[DFT-r2SCAN] Cd5ZnS6 (Cm): mass density = 4.657 g/cm3, average nearest-neighbor distance ⟨dNN⟩ = 2.457 angstrom, unit cell dimension a = 7.094 angstrom, lattice constant b = 12.31 angstrom, c-axis lattice parameter = 7.098 angstrom, β (conventional cell) = 109.4 deg
[DFT-PBEsol] AgPdSn (I4/mmm, No. 139): mass density = 10.13 g/cm3, average nearest-neighbor distance ⟨dNN⟩ = 2.716 angstrom, unit cell dimension a = 3.884 angstrom, c-axis lattice parameter = 14.47 angstrom, average distance from the Pd site to its 9 nearest neighbors = 2.785 angstrom
[r²SCAN+D3(BJ)] Ti4S4SeTe3 (Pm, No. 6): mass density = 4.627 g/cm3, average nearest-neighbor distance ⟨dNN⟩ = 2.513 angstrom, unit cell dimension a = 6.027 angstrom, lattice constant b = 3.449 angstrom, c-axis lattice parameter = 13.50 angstrom, β (conventional cell) = 91.64 deg
[DFT-PBE] CsCl-type NiMn: mass density = 7.580 g/cm3, average nearest-neighbor distance ⟨dNN⟩ = 2.529 angstrom, unit cell dimension a = 2.920 angstrom, average distance from the Mn site to its 8 nearest neighbors = 2.529 angstrom; vs lab value: a = 2.98 Å (diffraction)
[DFT-PBE] YAl3N4 (Pm-3m, No. 221): mass density = 4.450 g/cm3, average nearest-neighbor distance ⟨dNN⟩ = 2.192 angstrom, unit cell dimension a = 4.384 angstrom, average distance from the Al site to its 6 nearest neighbors = 2.192 angstrom
[DFT-PBEsol] wurtzite ZnSe (P6_3mc, No. 186): mass density = 5.337 g/cm3, average nearest-neighbor distance ⟨dNN⟩ = 2.442 angstrom, unit cell dimension a = 3.982 angstrom, c-axis lattice parameter = 6.542 angstrom, average distance from the Se site to its 4 nearest neighbors = 2.443 angstrom; vs lab value: density 5.266 g/cm³ (wurtzite), a = 3.98, c = 6.53 Å (wurtzite)
[DFT-PBE] TaGeC2 (P3m1): mass density = 8.691 g/cm3, average nearest-neighbor distance ⟨dNN⟩ = 2.034 angstrom, unit cell dimension a = 3.314 angstrom, c-axis lattice parameter = 16.73 angstrom, average distance from the Ge site to its 4 nearest neighbors = 2.018 angstrom
[DFT-PBE] Cd4AlVO8 (P2/m, No. 10): mass density = 6.492 g/cm3, average nearest-neighbor distance ⟨dNN⟩ = 2.016 angstrom, unit cell dimension a = 5.513 angstrom, lattice constant b = 3.032 angstrom, c-axis lattice parameter = 10.03 angstrom, β (conventional cell) = 91.04 deg